Calculated properties

When B1 LuTe is calculated with PBE+D3, the volume is 27.2 Å³/atom. Measurements on LuTe (Fm-3m) find a volume of 26.48 Å³/atom (diffraction). We ran PET-MAD-S 1.6 (machine-learned potential) on orthorhombic ScNbH2 in Pmmm, #47 and found that its volume is 11.6 Å³/atom. We ran rigid-ion Morse (force field) on orthorhombic BaAl2ZrO6 in Imm2, #44 and found that its volume is 11.0 Å³/atom. When trigonal AlBNP in P3m1, #156 is calculated with LDA, the volume is 12.6 Å³/atom. When AgCu2Au in P3m1 (-1.2% biaxial strain in the (10-10) plane) is calculated with GGA-PBEsol, the volume is 14.2 Å³/atom. We ran GGA-PBE on tetragonal Bi2O2S in I4/mmm, #139 and found that its volume is 18.4 Å³/atom. We ran r²SCAN on cubic Sb in Im-3m, #229 and found that its volume is 26.9 Å³/atom. As measured, Sb (R-3m) has a volume of 30.21 Å³/atom (299 K, diffraction). When rhombohedral MoSeTe in R3m, #160 ((0001) in-plane biaxial strain of -1.2%) is calculated with PET-OMat-S+D3(BJ) (machine-learned potential), the volume is 21.3 Å³/atom. When monoclinic SnGe8Si in Cm, #8 ((001) in-plane biaxial strain of -1.5%) is calculated with GGA-PBEsol, the volume is 23.1 Å³/atom. We ran GGA-PBEsol on HfTaC2 in R-3m and found that its volume is 11.5 Å³/atom. When tetragonal Zr5CN4 in I4/m, #87 is calculated with MACE-MPA-0 (machine-learned potential), the volume is 12.4 Å³/atom. When monoclinic In2B3N3P2 in Cm, #8 is calculated with r²SCAN, the volume is 11.8 Å³/atom. When CdTe ((001) in-plane biaxial strain of -1.2%) is calculated with WC, the volume is 33.6 Å³/atom. When unstrained CdTe (F-43m) is measured, the volume is 34.01 Å³/atom (diffraction). We ran r²SCAN on hexagonal MoN in P63/mmc, #194 (+2.4% axial strain in the [0001] direction) and found that its volume is 10.1 Å³/atom. As measured, unstrained MoN (P63mc) has a volume of 10.01 Å³/atom (diffraction). When hexagonal Hf5ZrN6 in P-6m2, #187 (external pressure of 16 GPa) is calculated with AM05, the volume is 10.9 Å³/atom. We ran PET-OMAD-S (machine-learned potential) on tetragonal BaMoO4 and found that its volume is 16.5 Å³/atom. Experimentally, BaMoO4 (I41/a) has a volume of 16.67 Å³/atom (298 K, diffraction). When simple cubic Sn is calculated with GGA-PBEsol, the volume is 27.7 Å³/atom. Experiment gives Sn (I41/amd) a volume of 27.05 Å³/atom (diffraction). We ran GGA-PBEsol on monoclinic In4PSb3 in Cm, #8 and found that its volume is 32.1 Å³/atom. We ran GGA-PBE on CdI2-type PdTe2 ((0001) in-plane biaxial strain of -1%) and found that its volume is 25.8 Å³/atom. In experiments on unstrained PdTe2 (P-3m1), the volume is 23.90 Å³/atom (113 K, diffraction). When pre-perovskite PbTiO3 ((001) in-plane biaxial strain of +2.4%) is calculated with SevenNet-l3i5 (machine-learned potential), the volume is 15.9 Å³/atom. As measured, unstrained PbTiO3 (I4/m) has a volume of 14.65 Å³/atom (293 K, diffraction). When α-quartz SiO2 in P3221 is calculated with r²SCAN, the volume is 12.7 Å³/atom. Experiment gives it a volume of 12.55 Å³/atom (diffraction). When monoclinic Sr3Si2Sb4 in C2/c, #15 is calculated with LAK, the volume is 34.3 Å³/atom. We ran PET-OMat-S (machine-learned potential) on orthorhombic Li2BiNbO6 in Amm2, #38 (-3% axial strain in the [010] direction) and found that its volume is 15.2 Å³/atom. When trigonal Cd3Se2Te in P3m1, #156 is calculated with LDA, the volume is 29.5 Å³/atom. When Ba3LuCrO6 in R-3c is calculated with PBE+U, the volume is 16.1 Å³/atom. We ran PET-OMat-S (machine-learned potential) on monoclinic Nb2WMo in P2/m, #10 and found that its volume is 17.0 Å³/atom. We ran GGA-PBEsol on cubic Pb2TiTaO6 in Fm-3m, #225 (external pressure of 4 GPa) and found that its volume is 12.4 Å³/atom. We ran GGA-PBEsol on wurtzite CdS and found that its volume is 24.6 Å³/atom. Experiment gives CdS (P63mc) a volume of 25.12 Å³/atom (diffraction). We ran PBE+D3(BJ) on monoclinic ZrPtSe4 in P2/m, #10 and found that its volume is 22.2 Å³/atom. We ran GFN1-xTB (tight binding) on Ge7Si in Pmm2 (+1.5% biaxial strain in the (100) plane) and found that its volume is 24.5 Å³/atom. We ran GGA-PBEsol on rhombohedral LiOsO3 in R-3c, #167 ((0001) in-plane biaxial strain of -3%) and found that its volume is 9.5 Å³/atom. We ran GGA-PBEsol on GeSi4C5 in I-4m2 (-2.4% uniaxial strain along [110]) and found that its volume is 10.5 Å³/atom.